formula	space group	case	functional	calculated energy gap [eV]	expt.
Y2Au2ZnHg2	Cm	-	HSE06	0.00	-
Ir<sub>5</sub>Pt	#65	-	HSE06	0.00	-
BaCF	C2/m	-	HISS	5.24	-
(110) NbMoGe<sub>4</sub> surface	#12	9.3 Å thick film	HSE03	0.00	-
CuIrS<sub>2</sub>	#11	-	HSE06	1.94	-
CdZn3Te4	R3m	(11-20) surface, 10.9 Å film	HISS	2.72	-
(100) LaRhGa<sub>3</sub> surface	#107	8.6 Å thick film	HISS	0.00	-
MnRuRh2Ga2	Cm	-	PBEsol	0.00	-
CoRh3Pt2Al8	Cm	-	HSE06	0.00	-
(110) Ra<sub>2</sub>SrPtO<sub>6</sub> surface	#225	9.1 Å thick film	HSE03	0.00	-
Hf<sub>2</sub>ZrTaSe<sub>8</sub>	#6	2D sheet, number of layers: 2	HSE06+D3(BJ)	0.00	-
GaTaO4	Pbcn	(010) surface, 5.8 Å film	HISS	6.38	bulk GaTaO4 (P2/c): band gap = 4.61 eV (powder, diffuse reflectance)
MgZn2N2	P-3m1	(11-20) surface, 9.9 Å film	HSE06	1.47	-
LaCoNiP<sub>2</sub>	#119	-	HSE12	0.00	-
(001) VNbO<sub>4</sub> surface	#88	7.6 Å thick film	HSE06	2.08	-
(100) MgZn<sub>2</sub>S<sub>3</sub> surface	#119	7.7 Å thick film	HSE06@PBE	3.86	-